Computed values

When tetragonal AgHg₂BSe₄ (space group I-4) is calculated with GW (G0W0 from HSE06), the theoretical energy gap including spin-orbit interaction is 0.85 eV and the theoretical E_g^dir (with SOC) is 0.85 eV.

As measured, Cd0.8Zn0.2O (alloy, Fm-3m) has an optical gap of 2.52 eV (film, Optical gap). We ran GW (G0W0 from HSE06) on tetragonal Cd₄ZnO₅ (space group I4) and found that its theoretical energy gap including spin-orbit interaction is 1.60 eV.

When a disordered solid solution of SrZrₓHf₁₋ₓO₃ (x = 0.875) (space group Pnma) is calculated with HSE06, the theoretical energy gap including spin-orbit interaction is 5.35 eV, the theoretical minimum vertical gap between the valence and conduction bands is 5.39 eV and the theoretical bowing constant of the band gap is 0.18 eV.

We ran r2SCAN+rVV10 on monoclinic Tl₂DyBiS₄ (space group P2/m) (remark: 4f levels left out) and found that its theoretical energy gap including spin-orbit interaction is 0.52 eV and its theoretical E_g^dir (with SOC) is 0.90 eV.

We ran HSE06 on trigonal TlPbDyCl₆ (space group P-31c) (remark: 4f levels left out) and found that its theoretical energy gap including spin-orbit interaction is 4.24 eV and its theoretical E_g^dir (with SOC) is 4.27 eV.

When trigonal PbHoInBr₆ (space group P-31c) is calculated with HSE06 (remark: 4f levels left out), the theoretical energy gap including spin-orbit interaction is 3.09 eV and the theoretical E_g^dir (with SOC) is 3.10 eV.

When monoclinic Cs₃Nd₂BiSe₆ (space group C2/m) is calculated with HSE06 (remark: 4f levels left out), the theoretical energy gap including spin-orbit interaction is 2.68 eV and the theoretical E_g^dir (with SOC) is 2.73 eV.

When tetragonal BaMg₂IrGa (space group P4/mmm) is calculated with r2SCAN, the theoretical energy gap including spin-orbit interaction is 0.00 eV.